Calculated properties

crystal  symmetry  case  functional  remark  result  measured
CuBiS2  Pnma  under 4.5 GPa  r²SCAN  -  longest S–X distance (X = first-shell neighbor) 2.550 Å; volume strain εV -6.484 %  -
ScGa2Al2N5  R3m  -0.5% (0001) biaxial strain  GW (G₀W₀@HSE06)  -  calculated direct gap Eg,dir 4.177 eV  -
Ru2Cu2Co  Immm  -  HSE06  doubtful: it relaxed to a cell whose proportions differ from the given one's by over 8%  formation energy from the elements 0.14 eV atom⁻¹  -
PdSbAs  Pmn21  -0.8% biaxial strain in the (001) plane  SevenNet-0 (machine-learned potential)  doubtful: it relaxed to a cell whose proportions differ from the given one's by over 8%  lowest optical-branch frequency at the BZ center (negative for an imaginary mode) 32.53 cm⁻¹  -
Na2ScCl5  P4/mmm  -  r2SCAN+D3(BJ)-ATM+SOC  doubtful  hole effective mass (harmonic mean over directions) 1.372 mₑ  -
Eu2Cu2In  Immm  -  PET-OMat-S (machine-learned potential)  -  formation energy from the elements -0.30 eV atom⁻¹  -
cuprite cuprous oxide  -  +3% shear, axes [110] and [001]  r2SCAN+D3(BJ)-ATM  -  calculated electronic band gap 0.79 eV  unstrained Cu2O (Pn-3m): band gap 2.2 eV (direct)
AlB7N8  P3m1  -1% biaxial strain in the (0001) plane  r²SCAN  -  strain-induced change in total energy 3.926 meV per atom; average in-plane stress (tensile positive) -9.788 GPa  -
GaAl3P2Sb2  R3m  -  GAM  -  C44 33.24 GPa; νH 0.235; Vickers hardness predicted by an empirical model 5.470 GPa; longitudinal acoustic velocity (polycrystalline average) 5.305 km/s; transverse sound velocity vt of the polycrystalline aggregate 3.124 km/s; ΘD (elastic) 350.2 K  -
FeIr7  Fm-3m  -  r2SCAN+rVV10  not the ground state  V/N 13.9 Å³/atom  -
MnNiP4  P2/m  -  r²SCAN  -  average DOS within approximately ±0.2 eV of the Fermi level 0.128 states/eV per atom  -
Heusler ZrCu2In  -  -  LDA  -  V/N 15.4 Å³/atom  volume 16.15 Å³/atom (diffraction)